First-principles data

Formula & Symmetry & Case & experiment & Theory & Remark & Result \\
\hline
Ga2BP3 & P3m1, no. 156 & - & - & GW (G₀W₀@HSE06) & - & theoretical smallest direct gap 1.979 eV \\
Cd3HgS2Te2 & P3m1, no. 156 & - & - & MACE-MPA-0 (machine-learned potential) & - & elastic constant C44 11.69 GPa; Poisson's ratio (Hill average) 0.347; longitudinal speed of sound in a polycrystal 3.167 km/s; transverse speed of sound in a polycrystal 1.534 km/s; elastic Debye temperature 162.4 K \\
CdZr2Al & P4/mmm & - & - & LDA & - & bulk modulus 112 GPa \\
NaCaBi & F-43m & - & - & PBEsol & - & lowest optical phonon at the zone centre (negative if imaginary) 139.1 cm⁻¹; birefringence (extraordinary less ordinary index) 0.000 \\
Ni2Ru2Mo & I4mm, no. 107 & - & - & PET-OMat-S (machine-learned potential) & - & lowest optical phonon at the zone centre (negative if imaginary) 109.9 cm⁻¹ \\
Hg2Be2STe3 & Pmm2, no. 25 & biaxial ε∥ = -3%, (001) plane & - & evGW0@r2SCAN & - & theoretical smallest direct gap 0.977 eV \\
Li2HgSiS3Se & Cm & - & - & WC & - & volume 21 Å³/atom \\
MoZn3N4 & I-42m, no. 121 & - & - & PBEsol & - & bulk modulus 161 GPa \\
V5Ru & Cmmm & +0.75% biaxial strain in the (100) plane & - & r²SCAN & - & lattice constant a 4.190 Å; lattice constant b 9.012 Å; lattice constant c 4.198 Å; density 7.453 g/cm³; mean distance to the nearest neighbour 2.563 Å; shortest distance from V to its first shell of neighbours 2.562 Å \\
ZnMg6O7 & Immm, no. 71 & - & - & HSE12 & - & theoretical smallest direct gap 6.120 eV \\
inverse perovskite InTi3N & - & +1.5% [001] uniaxial strain & - & SG4 & - & energy relative to the unstrained cell -0.581 meV/atom; uniaxial stress, positive in tension -0.425 GPa \\
Bi2O2Te & I4/mmm, no. 139 & biaxial ε∥ = +1.6%, (001) plane & - & PBEsol & - & lowest optical phonon at the zone centre (negative if imaginary) 36.61 cm⁻¹ \\
CdLiKO2 & C2/m, no. 12 & - & - & r²SCAN & - & lowest optical phonon at the zone centre (negative if imaginary) 54.08 cm⁻¹; mean electronic relative permittivity 3.480; long-wavelength refractive index (mean over directions) 1.865 \\
ZnCu2SiSe2Te2 & Fmm2, no. 42 & +2% axial strain along [001] at fixed cross-section & - & r²SCAN & - & energy relative to the unstrained cell 2.527 meV/atom; uniaxial stress, positive in tension 1.680 GPa \\
In3AlAsSb3 & Pm & - & - & SOGGA & without LO-TO splitting & highest zone-center phonon frequency 312 cm-1 \\
InAl3PSb3 & R3m & - & - & PET-MAD-S 1.6 (machine-learned potential) & - & bulk modulus 53 GPa \\
Rb2AuAgTe2 & C2/m & - & - & optB88-vdW & - & hole mass (harmonic mean over directions) 0.746 m_e \\
PtRbO6I & P312, no. 149 & - & - & PBEsol & - & lowest optical phonon at the zone centre (negative if imaginary) 67.15 cm⁻¹; mean electronic relative permittivity 4.166; long-wavelength refractive index (mean over directions) 2.041; birefringence (extraordinary less ordinary index) -0.628 \\
ZrSHCl & R3m, no. 160 & -2.4% [1-100] uniaxial strain & - & PET-OMat-S+D3(BJ) (machine-learned potential) & - & volume 16 Å³/atom \\
δ-Sb2Te & - & - & Sb2Te (P-3m1): highest zone-centre phonon = 162 cm⁻¹ (film, Raman at room temperature) & LDA & without LO-TO splitting & highest zone-center phonon frequency 170 cm-1 \\
Ga7P2As4Sb & R3m, no. 160 & - & - & HSE06 & - & theoretical smallest direct gap 0.502 eV; hole mass (harmonic mean over directions) 0.203 m_e \\
Ge2C3 & C2/m, no. 12 & at the lattice parameters of Si2C3 & - & HSE06 & - & mean distance to the nearest neighbour 1.721 Å; mean distance from the Ge site to its first shell of neighbours 1.910 Å \\
ordered LaTe0.5S0.5 & R3m, no. 160 & at the lattice parameters of Y2TeS & - & r²SCAN & - & density of states within about 0.2 eV of the Fermi level 0.164 states/eV per atom; mean Fermi velocity 3.618 10⁵ m/s \\
Bi2BaS4 & R-3m, no. 166 & - & - & mBEEF & - & mean electron effective mass 0.37 m_e \\